HSEsol run on ZrNb₃N₄ (I4/mmm, #139) finished: density of states within about 0.2 eV of the Fermi level = 0.389 states/eV per atom
PBEsol run on Zr₆AgP₂ (P6̄2m, #189) finished: lowest optical phonon at the zone centre (negative if imaginary) = 95.11 cm⁻¹, resistivity from phonons at 300 K (in the basal plane) = 105.9 μΩ cm, resistivity from phonons at 300 K (along c) = 47.40 μΩ cm, electron-phonon coupling constant λ = 0.652, electrons' mean free path at 300 K = 2.419 nm
r2SCAN+D3(BJ) run on ZnAl2O4 spinel (Fd-3m), -0.75% uniaxial strain along [111] finished: calculated band gap = 4.82 eV
HSE06 run on La₄NiGa₃ (Pmm2, #25) finished: volume = 26.7 Å³ per atom
r2SCAN run on NaLi₃ZrSe₄ (P4̄3m, #215) finished: density = 2.997 g/cm³, mean distance to the nearest neighbour = 2.607 Å, lattice constant a = 6.299 Å, mean distance from the Li site to its 4 nearest neighbours = 2.662 Å
PBEsol run on Ta2Ag (I4/mmm) finished: density of states within about 0.2 eV of the Fermi level = 0.617 states/eV per atom, mean Fermi velocity = 5.489 10⁵ m/s, Drude plasma energy (mean over directions) = 5.986 eV, Drude plasma energy (in the basal plane) = 6.398 eV, Drude plasma energy (along c) = 5.062 eV, resistivity times mean free path, ρλ (mean over directions) = 9.320 10⁻¹⁶ Ω m²
PBEsol run on Zr₂InS₄ (P2/m, #10) finished: volume = 24.3 Å³ per atom
HSE06 run on Cd2SiGePAs3 (P1) finished: formation energy = -0.19 eV per atom
PBEsol run on Ni₂CuGa (I4̄m2, #119) (remark: without LO-TO splitting) finished: highest zone-center phonon frequency = 270 cm⁻¹
LDA run on ZrVSi (P4/nmm, #129) (remark: doubtful: it includes the strain energy of another functional's geometry) finished: formation energy = -0.80 eV per atom
PBEsol run on AsNO (I212121) finished: lowest optical phonon at the zone centre (negative if imaginary) = 175.6 cm⁻¹, mean lattice thermal conductivity at 300 K = 21.66 W/(m K), mean lattice thermal conductivity at 300 K with a single isotope of each element = 21.67 W/(m K)
MACE-MPA-0 (machine-learned potential) run on CdS (R3m), +1.5% biaxial strain in the (0001) plane finished: volume = 26.8 Å³ per atom [measured: unstrained CdS (F-43m): volume = 24.81 Å³/atom (diffraction)]
PBEsol run on HfNbC (Pmn2₁, #31) (remark: without LO-TO splitting) finished: highest zone-center phonon frequency = 677 cm⁻¹
r2SCAN run on Sr₃La₂O₆ (I4/mmm, #139) (remark: doubtful) finished: hole mass (harmonic mean over directions) = 1.474 m_e
PBEsol run on rock salt magnesium oxide, biaxial ε∥ = +3.6%, (110) plane finished: volume = 9.9 Å³ per atom [measured: unstrained MgO (Fm-3m): volume = 9.35 Å³/atom (300 K, diffraction)]
OFR2 run on Ge4SnC3 (P3m1) finished: volume = 15.7 Å³ per atom
SevenNet-l3i5 (machine-learned potential) run on BaAg₂SiS₂Te₂ (C2, #5), biaxial ε∥ = +1.6%, (001) plane finished: energy relative to the unstrained cell = 1.512 meV/atom, mean in-plane stress, positive in tension = 0.525 GPa
r2SCAN run on K6OTe2 (P-3m1) finished: hole mass (harmonic mean over directions) = 1.368 m_e
HSE06 run on La2AsTe (R-3m), -1% biaxial strain in the (11-20) plane finished: volume = 31.1 Å³ per atom
SCAN+rVV10 run on ZrAg₅Ga (P4/mmm, #123) finished: density of states within about 0.2 eV of the Fermi level = 0.674 states/eV per atom
BLYP run on Sc₂TiO (Cmmm, #65), in the unit cell of Sc₂ZrO finished: density of states within about 0.2 eV of the Fermi level = 1.079 states/eV per atom, mean Fermi velocity = 2.309 10⁵ m/s
HSE12s+SOC run on magnesium metavanadate (C2/m, #12) finished: calculated band gap = 4.67 eV
r2SCAN run on Mg2PH (R-3m) finished: volume = 14.6 Å³ per atom
r2SCAN run on NbPdPt (Imm2), on the lattice of NbCoPd finished: density of states within about 0.2 eV of the Fermi level = 0.547 states/eV per atom, mean Fermi velocity = 4.516 10⁵ m/s